First-principles data

Al4N3P (Pm); PET-MAD-S 1.6+D3(BJ) (machine-learned potential); lowest zone-centre optic mode frequency (negative when imaginary) 181.3 cm-1
MgRuIrSn (Imm2); r2SCAN; lattice constant a 4.446 Å; lattice parameter b 4.446 Å; lattice parameter c 6.288 Å; volumetric mass density 11.66 g/cc; mean nearest-neighbour (NN) spacing 2.722 Å; average distance between Mg and its 8 nearest neighbours 2.723 Å
PS2 (C2/m); r²SCAN+D3(BJ); lowest zone-centre optic mode frequency (negative when imaginary) -222.8 cm-1
MgSnPSb (I212121, orthorhombic), keeping the MgSnPAs lattice; HSE06; calculated band gap E_g 1.17 eV
PtCu3 (C2/m, monoclinic); r2SCAN; volume per atom 12.6 A^3/atom
HfPdCuSn (F-43m); LDA; lowest zone-centre optic mode frequency (negative when imaginary) 124.9 cm-1
Ba2AuCuP2 (P-6m2, hexagonal); vdW-DF-cx; DOS within ~0.2 eV of E_F 0.160 states/eV per atom
ordered Hf0.5Ti0.5Au (P4mm, tetragonal), -2.25% equibiaxial strain in (001), other strain components zero; r²SCAN+D3(BJ)-ATM; DOS within ~0.2 eV of E_F 0.463 states/eV per atom; mean carrier speed at the Fermi energy 4.777 10⁵ m/s; E(ε) − E(0) 20.84 meV per atom; average of the two in-plane principal stresses (tension taken as positive) -8.722 GPa
ordered Zn0.5Cd0.25Hg0.25S0.75Se0.25 (Pm, monoclinic), +2.4% equibiaxial strain in (001), other strain components zero; RS-DDH; calculated band gap E_g 1.50 eV
FrRbAg2Te2 (P-3m1, trigonal); HSE06; volumetric mass density 5.780 g/cc; mean nearest-neighbour (NN) spacing 3.173 Å; lattice constant a 4.849 Å; lattice parameter c 11.00 Å; average of the 12 shortest interatomic distances from the Rb site 3.819 Å
Ti2SnS5Se (P3m1), on the lattice of Hf2SnS5Se; r²SCAN+D3(BJ) (remark: without LO-TO splitting); highest optical phonon frequency at Γ 356 cm-1
CaHgC4N4S4 (I-4, tetragonal); r²SCAN+SOC (remark: doubtful); reciprocal of the direction-averaged inverse hole effective mass 3.207 m_e
MoCu (Pmma); PBEsol; E_form 0.23 eV per atom
ordered Ga0.25In0.75As0.5P0.25Sb0.25 (Cm, monoclinic); r²SCAN+rVV10 (remark: doubtful: the gap is so narrow that the bands may be crossed or inverted); calculated lowest direct bandgap 0.130 eV
MgZn2S3 (P3m1); PET-OMAD-S (machine-learned potential); bulk modulus B_0 68 GPa
Au2PtZn4 (R-3m); PBEsol; bulk modulus B_0 130 GPa
AgAlO2 (Pna21), +3% uniaxial strain along [001]; r2SCAN; lattice constant a 5.346 Å; lattice parameter b 6.872 Å; lattice parameter c 5.580 Å; volumetric mass density 5.405 g/cc; mean nearest-neighbour (NN) spacing 1.912 Å; minimum first-shell distance around O 1.763 Å; vs expt.: AgAlO2 (Pna21): a = 5.431, b = 6.98, c = 5.375 Å (diffraction, on the paper's own axes)
discandium trisulfide (Sc2S3) (C2/m, monoclinic), -1.5% uniaxial strain parallel to [010]; PBEsol; lowest zone-centre optic mode frequency (negative when imaginary) 81.63 cm-1
PbSi2 (P2/m, monoclinic), keeping the SnSi2 lattice; HSE06; calculated band gap E_g 0.00 eV
Zr3PdAu5Al3 (Imm2, orthorhombic); r²SCAN+rVV10; calculated band gap E_g 0.00 eV
ordered V5In0.5Ga0.5 (C2/m, monoclinic); LDA; DOS within ~0.4 eV of E_F 1.022 states/eV per atom
CaLa2Ru (R-3m, rhombohedral); PBEsol; DOS within ~0.2 eV of E_F 0.730 states/eV per atom; mean carrier speed at the Fermi energy 2.706 10⁵ m/s; G_VRH 11.67 GPa; Young's modulus (Voigt–Reuss–Hill average) 30.33 GPa; C11 53.25 GPa; C12 18.41 GPa
ordered Cs1.25K0.75S0.5Se0.5 (Cm, monoclinic); PET-OMAD-S (machine-learned potential); G_VRH 5.28 GPa; Young's modulus (Voigt–Reuss–Hill average) 14.28 GPa; highest Γ-point phonon frequency of the simulation cell 170.0 cm-1; E_mix (ref. Cs4SSe and K4SSe, both R-3m) 20.94 meV per atom; Poisson's ratio (Voigt–Reuss–Hill average) 0.353; longitudinal wave velocity of the polycrystalline aggregate 2.635 km/s
Ta2Nb2AsN3 (Pmm2, orthorhombic); PBEsol (remark: without LO-TO splitting); highest optical phonon frequency at Γ 544 cm-1